{"compound": "CaPd2Ge2", "space_group": "I4/mmm", "measured": "band gap 0 eV (a metal, no gap)", "method": "DFT-PBEsol", "computed band gap [eV]": 0.00}
{"compound": "HfNbCN", "space_group": "P3m1", "method": "DFT-PBEsol", "lowest optical phonon at the zone centre (negative if imaginary) [cm⁻¹]": 163.7, "resistivity from phonons at 300 K (in the basal plane) [μΩ cm]": 32.94, "resistivity from phonons at 300 K (along c) [μΩ cm]": 15.53, "electron-phonon coupling constant λ": 0.286, "electrons' mean free path at 300 K [nm]": 12.91}
{"compound": "TaP", "space_group": "Fdd2", "method": "PET-OMAD-S (machine-learned potential)", "volume [Å³/atom]": 15.5}
{"compound": "WV2Ru", "space_group": "Fm-3m", "method": "DFT-r2SCAN", "volume [Å³/atom]": 13.9}
{"compound": "MoTiGe2Si2", "space_group": "F222", "method": "DFT-r2SCAN", "density of states within about 0.2 eV of the Fermi level [states/eV per atom]": 0.387, "shear modulus (Hill average) [GPa]": 110.3, "Young's modulus (Hill average) [GPa]": 267.7, "Drude plasma energy (mean over directions) [eV]": 3.227, "resistivity times mean free path, ρλ (mean over directions) [10⁻¹⁶ Ω m²]": 20.70, "Poisson's ratio (Hill average)": 0.214}
{"compound": "TaMo", "space_group": "P4/nmm", "method": "PET-OMat-S (machine-learned potential)", "energy of formation [eV/atom]": -0.12}
{"compound": "tetragonal CsAuI3 perovskite", "space_group": "I4/mmm", "method": "DFT-PBEsol", "mean electron mass [m_e]": 0.15}
{"compound": "TiAl", "space_group": "P-3m1", "method": "PET-OMAD-S (machine-learned potential)", "volume [Å³/atom]": 16.4}